DFT results

1. MnS4Sn (P2/m), in the ferromagnetic phase: r2SCAN+rVV10 cell length a 5.702 Å, lattice parameter b 3.535 Å, unit-cell edge length c 6.131 Å, crystallographic density D_x 4.057 g/cm³, mean nearest-neighbour distance 2.411 Å, conventional-cell β 90.31 deg
2. BiCaF6 (C2/m): r2SCAN+D3(BJ) cell length a 5.599 Å, unit-cell edge length c 5.570 Å, crystallographic density D_x 4.821 g/cm³, mean nearest-neighbour distance 2.149 Å, conventional-cell β 100.7 deg
3. ordered SnS0.2Se0.6Te0.2 (R3m): GGA-PBEsol cell length a 4.229 Å, unit-cell edge length c 51.59 Å, crystallographic density D_x 6.171 g/cm³, mean nearest-neighbour distance 2.962 Å, min. Se–1NN distance 2.969 Å, d_max from Se to its first coordination shell 2.986 Å
4. Cu7Ni3 (C2/m), +1% isotropic strain within the (010) plane: r²SCAN cell length a 12.88 Å, lattice parameter b 3.506 Å, unit-cell edge length c 5.058 Å, crystallographic density D_x 9.227 g/cm³, mean nearest-neighbour distance 2.493 Å, min. Ni–1NN distance 2.486 Å
5. 1T-palladium diselenide: GGA-PBEsol cell length a 3.754 Å, unit-cell edge length c 4.714 Å, crystallographic density D_x 7.632 g/cm³, mean nearest-neighbour distance 2.519 Å; vs experiment: PdSe2 (distorted pyrite-type orthorhombic, Pbca): density = 6.77 g/cm³
6. Lu3Pb7 (Cmmm): r²SCAN cell length a 4.538 Å, lattice parameter b 26.85 Å, unit-cell edge length c 4.538 Å, crystallographic density D_x 11.87 g/cm³, mean nearest-neighbour distance 3.210 Å
7. Ge2H2S3 (R-3), under an applied pressure of 6 GPa: HSE06+D3 cell length a 8.970 Å, unit-cell edge length c 20.06 Å, crystallographic density D_x 3.471 g/cm³, mean nearest-neighbour distance 1.800 Å, min. H–1NN distance 1.492 Å, d_max from H to its first coordination shell 1.517 Å
8. ordered Hf0.5Zr0.5S3 (Pm): r2SCAN+D3(BJ) cell length a 5.113 Å, lattice parameter b 3.608 Å, unit-cell edge length c 8.970 Å, crystallographic density D_x 4.676 g/cm³, mean nearest-neighbour distance 2.326 Å, conventional-cell β 97.30 deg
9. MgCd2Hg2Te5 (Cm): r²SCAN cell length a 15.34 Å, lattice parameter b 4.641 Å, unit-cell edge length c 11.33 Å, crystallographic density D_x 6.099 g/cm³, mean nearest-neighbour distance 2.823 Å, conventional-cell β 119.6 deg
10. C10H16O5 (P1), under an applied pressure of 1 GPa: rVV10 cell length a 5.751 Å, unit-cell edge length c 7.115 Å, crystallographic density D_x 1.518 g/cm³, mean nearest-neighbour distance 1.144 Å, min. H–1NN distance 0.990 Å, d_max from H to its first coordination shell 1.104 Å
11. B8CrMo (Pmn21), under an applied pressure of 8 GPa: r²SCAN cell length a 2.883 Å, lattice parameter b 11.14 Å, unit-cell edge length c 4.803 Å, crystallographic density D_x 5.048 g/cm³, mean nearest-neighbour distance 1.812 Å, mean distance d_avg of the 12 nearest atoms from the Mo site 2.243 Å
12. Ba3Ga4Si2 (C2/m): r²SCAN cell length a 12.69 Å, lattice parameter b 4.309 Å, unit-cell edge length c 9.038 Å, crystallographic density D_x 5.023 g/cm³, mean nearest-neighbour distance 2.832 Å, conventional-cell β 91.29 deg
13. C18H10Cl2O2S2 (P-1), under an applied pressure of 1.5 GPa: r2SCAN+D3(BJ) cell length a 3.666 Å, lattice parameter b 8.536 Å, unit-cell edge length c 11.02 Å, crystallographic density D_x 1.904 g/cm³, mean nearest-neighbour distance 1.264 Å, min. C–1NN distance 1.078 Å; vs experiment: C18H10Cl2O2S2 (P-1): a = 3.861, b = 8.825, c = 11.232 Å (single crystal, 130 K, single-crystal X-ray diffraction, on the paper's own axes)
14. InMnTi2 (P4/mmm), under an applied pressure of 2 GPa: r²SCAN cell length a 3.072 Å, unit-cell edge length c 6.666 Å, crystallographic density D_x 7.008 g/cm³, mean nearest-neighbour distance 2.659 Å, min. Ti–1NN distance 2.571 Å, d_max from Ti to its first coordination shell 3.072 Å
15. V2Pt3S3Se7 (P3m1): rev-vdW-DF2 cell length a 3.621 Å, unit-cell edge length c 26.31 Å, crystallographic density D_x 7.425 g/cm³, mean nearest-neighbour distance 2.488 Å
16. PtS6Te2 (C2/m), uniaxial [010] strain of +1.5%: HSE06+D3 cell length a 11.93 Å, lattice parameter b 3.636 Å, unit-cell edge length c 11.13 Å, crystallographic density D_x 4.829 g/cm³, mean nearest-neighbour distance 2.431 Å, min. Pt–1NN distance 2.351 Å